compound & symmetry & system & method & remark & ionization potential [eV] & observed \\
\hline
zinc-blende AlAs & F-43m & (110) surface, 8.0 Å film & r2SCAN & - & 5.7 & AlAs (F-43m): ionisation energy 6 eV \\
indium monophosphide & - & film with its surfaces parallel to the (110) planes, thickness ≈ 13 Å & PBEsol & - & 5.2 & - \\
tetragonal ordered SrHf0.5Ti0.5O3 (1 0 0) & I4/m & slab thickness = 5.6 Å & PBE & - & 5.3 & - \\
tetragonal ordered SrHf0.5Zr0.5O3 (1 0 0) & I4/m & slab thickness = 5.7 Å & PBEsol & - & 5.3 & - \\
hexagonal TiIn2MgN4 (11-20) & P-6m2 & slab thickness = 8.8 Å & PBE & - & 4.4 & - \\
tetragonal ordered Mg0.5Zn0.5O (1 1 0) & P4/mmm & slab thickness = 8.5 Å & PBE+D3 & - & 4.5 & - \\
zinc-blende GaP & F-43m & (110) surface, 9.7 Å film & HSE06@PBE & - & 5.8 & ionisation energy 6.01 eV ((110) face) \\
SnSSe & Cm & sheet, 2 layers & HSE06 & doubtful & 6.6 & - \\
rhombohedral ordered GaSe0.5S0.5 & R3m & free-standing 2D crystal, 1 ML & LDA & doubtful & 6.3 & - \\
ScCl3 & R-3 & sheet, 1 layer & PBE+D3(BJ) & - & 8.1 & - \\
alpha-quartz GeO2 & P3221 & (0001) surface, 9.5 Å film & PBE & - & 8.2 & - \\
3R-MoSe2 & R3m & sheet, 2 layers & HSE06@PBE & doubtful & 5.1 & - \\
Ge4H & - & free-standing 2D crystal, outermost H replaced by Cl & revPBE+D3(BJ) & - & 5.8 & - \\
orthorhombic barium zinc fluoride (1 1 0) & Cmc21 & slab thickness = 12.1 Å & PBEsol & - & 6.1 & - \\
diamond cubic elemental silicon (0 0 1) & - & 13.6 Å slab, dangling bonds saturated with H & PBE & - & 4.9 & - \\
ZnO & F-43m & (110) surface, 9.7 Å film & HSE06@PBE & - & 7.5 & ZnO (P63mc): ionisation energy 7.82 eV (photothreshold) \\